First-principles data

mTASK run on tetragonal BeCN2 (I-4m2), pressurized to 2.5 GPa finished: calculated lowest direct bandgap = 5.645 eV
HSE12s run on hexagonal Y3CuSnS7 (P63) finished: calculated lowest direct bandgap = 2.645 eV
hybrid DFT (HSE06) run on trigonal CdPbTeO6 (P312) finished: calculated lowest direct bandgap = 2.640 eV
DD-PBE0 run on rhombohedral Au3TaSSe3 (R3m), at the lattice parameters of Ag3TaSSe3 finished: calculated lowest direct bandgap = 1.883 eV
r2SCANh run on NbIrGe (F-43m), on the lattice of NbIrSn finished: calculated lowest direct bandgap = 2.036 eV
rVV10 run on Hf2ZrS2Se4 (C2/m) finished: calculated lowest direct bandgap = 0.665 eV
rVV10 run on PF5 (P63/mmc) finished: calculated lowest direct bandgap = 6.881 eV
hybrid DFT (HSE06) run on monoclinic ordered In0.25Al0.75Sb0.5As0.5 (Cm) finished: calculated lowest direct bandgap = 0.645 eV
DFT-LDA run on rhombohedral TlSbF6 (R-3m), shear strain of +3% between the [1-100] and [11-20] directions finished: calculated lowest direct bandgap = 4.449 eV
hybrid DFT (HSE06) run on NaAsSe3 (C2/m) finished: calculated lowest direct bandgap = 1.948 eV
WC run on L-Mg2NF, (110)-plane biaxial strain: +2% finished: calculated lowest direct bandgap = 2.164 eV
r2SCAN+D3(BJ) run on monoclinic Te4AsP3Se2 (Cm) finished: calculated lowest direct bandgap = 0.658 eV
GLLB-SC run on cubic ordered Al0.75In0.25As (P-43m), pressurized to 3 GPa finished: calculated lowest direct bandgap = 2.534 eV
rSCAN run on zinc-blende Si0.5Ge0.5 finished: calculated lowest direct bandgap = 2.072 eV
DFT (PBEsol) run on CaSb2O6 (C2/m), on the lattice of CaV2O6 finished: calculated lowest direct bandgap = 1.581 eV
hybrid DFT (HSE06) run on tetragonal K6S2Se (I4/mmm) finished: calculated lowest direct bandgap = 3.253 eV
hybrid DFT (HSE06) run on monoclinic Na2BiInTe4 (P2/m) finished: calculated lowest direct bandgap = 1.019 eV, hole eff. mass (directional harmonic avg.) = 0.561 m_0
DFT (PBEsol) run on rhombohedral BiP3 (R3) finished: calculated lowest direct bandgap = 0.412 eV
r2SCAN+SOC run on trigonal Al3AsSb2 (P3m1), pressurized to 2 GPa finished: calculated lowest direct bandgap = 0.719 eV
HISS run on rhombohedral CdMg6S7 (R3m) finished: calculated lowest direct bandgap = 3.939 eV, hole eff. mass (directional harmonic avg.) = 0.647 m_0
hybrid DFT (HSE06) run on monoclinic Ca2Zr3O8 (C2/m) finished: calculated lowest direct bandgap = 5.597 eV, arithmetic mean of the Voigt and Reuss shear moduli = 52.50 GPa, Young's modulus (Voigt–Reuss–Hill average) = 137.6 GPa, ν (Hill average) = 0.311, polycrystalline P-wave velocity = 6.660 km s⁻¹, transverse acoustic velocity vT in polycrystalline form = 3.491 km s⁻¹
B3LYP+SOC run on high-temperature hexagonal BaAl2O4 finished: calculated lowest direct bandgap = 6.018 eV; vs measured: BaAl2O4 (P63): optical gap = 6.5 eV (roughly, at 10 K, by ultraviolet excitation spectroscopy, on a powder)
DD-RSH-CAM+SOC run on rhombohedral ScAsO3 (R3m) finished: calculated lowest direct bandgap = 7.031 eV
r2SCANh run on CsAgTe (P63/mmc) finished: calculated lowest direct bandgap = 1.411 eV